L12 Ag3In by PBEsol → volume 18 Å³ per atom; vs experimental value: volume 17.79 Å³/atom (diffraction)
HfSiS in P4/nmm, #129 by PET-OMAD-S (machine-learned potential) → volume 16 Å³ per atom; vs experimental value: volume 16.52 Å³/atom (diffraction)
RuIrAgMo intermetallic in P3m1, #156 by LDA → volume 14 Å³ per atom
FeSeS in Pmn21, #31 by PET-OMAD-S (machine-learned potential) → volume 14 Å³ per atom
Ca in Im-3m by LDA → volume 37 Å³ per atom; vs experimental value: Ca (Fm-3m): volume 43.63 Å³/atom (299 K, diffraction)
InAl2NAs2 in I-4m2, #119 by PET-OMat-S (machine-learned potential) → volume 20 Å³ per atom
palladium ditelluride (PdTe2) in P-3m1, #164 by r²SCAN → volume 25 Å³ per atom; vs experimental value: volume 23.90 Å³/atom (113 K, diffraction)
In3P2Sb in I-4m2, #119 by PBEsol → volume 28 Å³ per atom
2H-carborundum in P63mc, #186 by r²SCAN → volume 10 Å³ per atom; vs experimental value: volume 10.34 Å³/atom (diffraction)
osmium (Os) in P63/mmc, #194, 6 GPa by PBE → volume 14 Å³ per atom; vs experimental value: Os (P63/mmc) at ambient pressure: volume 13.98 Å³/atom (diffraction)
ordered W0.25Mo0.75 in P4/mmm, #123 by PBE → volume 16 Å³ per atom
Ga3P2As in I-4m2, #119 by GFN1-xTB (tight binding) → volume 23 Å³ per atom
3R-calcium disilicide, uniaxial strain ∥ [1-100]: +1.2% by PET-OMat-S (machine-learned potential) → volume 23 Å³ per atom; vs experimental value: unstrained CaSi2 (P-3m1): volume 22.25 Å³/atom (diffraction)
Ti3BPb in Pm-3m, #221 by PBEsol → volume 16 Å³ per atom
rock-salt niobium(IV) carbide by PBE → volume 11 Å³ per atom; vs experimental value: volume 11.16 Å³/atom (diffraction)
B2 AuY in Pm-3m, #221 by PBE → volume 23 Å³ per atom; vs experimental value: volume 22.54 Å³/atom (diffraction)
tetragonal lead titanium oxide in P4mm, #99, (001)-plane biaxial strain: +1.6% by PW91+SOC (remark: doubtful: it relaxed to a cell whose proportions differ from the given one's by over 8%) → volume 14 Å³ per atom; vs experimental value: unstrained PbTiO3 (P4mm): volume 12.62 Å³/atom (298 K, diffraction)
cesium gold sulfide CsAu3S2 in P-3m1, #164 by PBEsol → volume 29 Å³ per atom; vs experimental value: volume 28.11 Å³/atom (diffraction)
AlScIn2N4 in R-3m by r²SCAN → volume 11 Å³ per atom
MgZn2Se2Te in P3m1 by PBEsol → volume 26 Å³ per atom
rock-salt BaTe in Fm-3m, -2% biaxial strain in the (110) plane by PET-OMat-S+D3(BJ) (machine-learned potential) → volume 42 Å³ per atom; vs experimental value: unstrained BaTe (Fm-3m): volume 42.62 Å³/atom (diffraction)
Sr4Cl7F in P-43m, #215 by LDA → volume 25 Å³ per atom
yttrium gallium nitride YGaN2 in P3m1, #156, (0001)-plane biaxial strain: -2% by PBEsol → volume 14 Å³ per atom
AlBNAs in R3m, #160, (10-10)-plane biaxial strain: +0.8% by LAK → volume 13 Å³ per atom
indium aluminum arsenide InAl2As3 in P3m1, #156 by GFN1-xTB (tight binding) → volume 23 Å³ per atom
RhPtAgAl3 intermetallic in P4mm, #99 by r²SCAN → volume 15 Å³ per atom
α-elemental tin by PBEsol → volume 35 Å³ per atom; vs experimental value: volume 34.19 Å³/atom (diffraction)
ceria (cerium(IV) oxide) in Fm-3m, #225, uniaxial strain ∥ [111]: +2% by LAK → volume 14 Å³ per atom; vs experimental value: unstrained CeO2 (Fm-3m): volume 13.19 Å³/atom (295 K, diffraction)
hexagonal close-packed zirconium, 4.5 GPa by EAM (force field) → volume 22 Å³ per atom; vs experimental value: Zr (P63/mmc) at ambient pressure: volume 23.28 Å³/atom (diffraction)
cubic disodium sulfide, 3 GPa by PET-MAD-S 1.6 (machine-learned potential) → volume 21 Å³ per atom; vs experimental value: Na2S (Fm-3m) at ambient pressure: volume 23.39 Å³/atom (diffraction)
aluminium nitride (AlN) in F-43m, #216 by LAK → volume 11 Å³ per atom; vs experimental value: AlN (P63mc): volume 10.43 Å³/atom (diffraction)
half-Heusler HfNiSn in F-43m by r²SCAN → volume 19 Å³ per atom; vs experimental value: volume 18.77 Å³/atom (diffraction)